Simulation summary

Task: estimate the r²SCAN+D3(BJ) result for AlCu in R-3m.
Answer: computed band gap E_g 0.00 eV
As measured, AlCu (C2/m) has a band gap of 0 eV (metallic, no gap).

Task: estimate the PW91 result for lithium disilicate in Ccc2 (+3% biaxial strain in the (001) plane).
Answer: computed minimum direct band gap 5.275 eV

Task: estimate the PBEsol result for beta-HgS in F-43m (on the lattice of CdS).
Answer: longitudinal sound speed in the polycrystalline material 3.361 km s⁻¹, transverse sound velocity v_t of the polycrystalline aggregate 1.341 km s⁻¹ and elastic Debye temperature θ_D 155.1 K
In experiments on unstrained HgS (cinnabar, P3121), the longitudinal speed of sound is 2.4 km/s and the transverse speed of sound is 1.27 km/s. In experiments on unstrained HgS (phase not stated), the Debye temperature is 152 K (calorimetric, extrapolated to 0 K).

Q: What does WC give for CaCuS₂ in P4/mmm?
A: The K_0 is 71 GPa.

Task: estimate the PBEsol result for ZrNbB₄ in P6/mmm (on the lattice of TiNbB4).
Answer: D(E) averaged from about 0.2 eV below to about 0.2 eV above E_F 0.199 states/eV per atom, G_H 294.7 GPa, Young's modulus E in the Hill approximation 705.9 GPa, elastic tensor component C11 764.4 GPa, elastic tensor component C12 152.8 GPa and elastic tensor component C13 256.6 GPa

Task: estimate the PBEsol result for Zn3As2O8 in C2/c.
Answer: hole eff. mass (directional harmonic avg.) 5.001 m₀

Task: estimate the PET-OMAD-S (machine-learned potential) result for Cd₂Zn₃S₄Se in R3m.
Answer: G_H 24.25 GPa, Young's modulus E in the Hill approximation 64.71 GPa, elastic tensor component C11 96.67 GPa, elastic tensor component C12 49.94 GPa, elastic tensor component C13 42.74 GPa and elastic tensor component C33 124.0 GPa

Q: What does PBE give for Ni₃Fe in C2/m (+0.5% biaxial strain in the (001) plane)?
A: The computed band gap E_g is 0.00 eV.

Q: What does LDA give for CoPtNi in Imm2 (+0.75% uniaxial strain along [100])?
A: The D(E) averaged from about 0.2 eV below to about 0.2 eV above E_F is 1.014 states/eV per atom, the average v_F is 3.071 10⁵ m/s, the degree of spin polarisation around E_F is -55.49 % and the largest local spin magnetic moment μ_spin is 1.774 μB.

Task: estimate the PBEsol result for Sn₂GeTe₃ in P-3m1.
Answer: enthalpy of formation -0.21 eV atom⁻¹

Q: What does PBE give for Tm2Co2Tl in Pmc21?
A: The cell volume per atom is 19.6 A^3/atom.

Q: What does PET-OMAD-S (machine-learned potential) give for GeSi₂N₄ in Pm (at 1.5 GPa)?
A: The cell volume per atom is 11.0 A^3/atom.

Task: estimate the LDA result for LiHgP in F-43m (+3% biaxial strain in the (111) plane) (remark: without LO-TO splitting).
Answer: ω_max(Γ) 274 cm-1

Q: What does PBE give for zinc-blende cuprous chloride in F-43m (-1.5% biaxial strain in the (110) plane)?
A: The strain energy per atom is 1.830 meV atom⁻¹ and the average in-plane stress (tensile positive) is -0.883 GPa.

Q: What does PBE give for PbFe₂SnO₆ in P4/mmm?
A: The cell volume per atom is 11.5 A^3/atom.

Q: What does MACE-MPA-0+D3(BJ) (machine-learned potential) give for CuMn₂AsSe₄ in Cm?
A: The lowest zone-center optical phonon frequency (negative if imaginary) is 18.81 cm-1.

Task: estimate the PET-OMat-S (machine-learned potential) result for trinickel aluminide in Pm-3m (on the lattice of Ni3Sb).
Answer: lowest zone-center optical phonon frequency (negative if imaginary) 155.1 cm-1

Task: estimate the LDA result for Mg2Zn3O5 in Cm (+0.5% uniaxial strain along [100]).
Answer: a-axis length 10.60 Å, cell length b 3.201 Å, c-axis lattice parameter 7.808 Å, density 4.700 g/cm3, mean distance to the closest neighbouring atom 1.949 Å and minimum distance from Zn to its nearest neighbors 1.949 Å

Task: estimate the revPBE+SOC result for WPt in P4/mmm (-3% uniaxial strain along [110]).
Answer: D(E) averaged from about 0.2 eV below to about 0.2 eV above E_F 0.691 states/eV per atom and average v_F 4.446 10⁵ m/s

Task: estimate the PBE+D3(BJ) result for MoReS₂Se₂ in P3m1.
Answer: a-axis length 3.223 Å, c-axis lattice parameter 24.53 Å, density 7.587 g/cm3 and mean distance to the closest neighbouring atom 2.448 Å

Task: estimate the PET-MAD-S 1.6 (machine-learned potential) result for Sn₄GeC₃ in P-43m.
Answer: cell volume per atom 18.8 A^3/atom

Task: estimate the PBE result for ordered Cs₀.₅Rb₀.₅I in P-3m1 (on the lattice of CsRbBr2) (remark: without LO-TO splitting).
Answer: ω_max(Γ) 103 cm-1

Task: estimate the r2SCAN result for KZnErH₆ in P3m1 (remark: not the ground state).
Answer: magnetic moment 0.33 μ_B/atom

Task: estimate the PET-OMAD-S (machine-learned potential) result for Bi₂Al₄O₉ in Pbam (+2% biaxial strain in the (001) plane).
Answer: cell volume per atom 12.3 A^3/atom
In experiments on unstrained Bi2Al4O9 (Pbam), the volume is 11.91 Å³/atom (diffraction).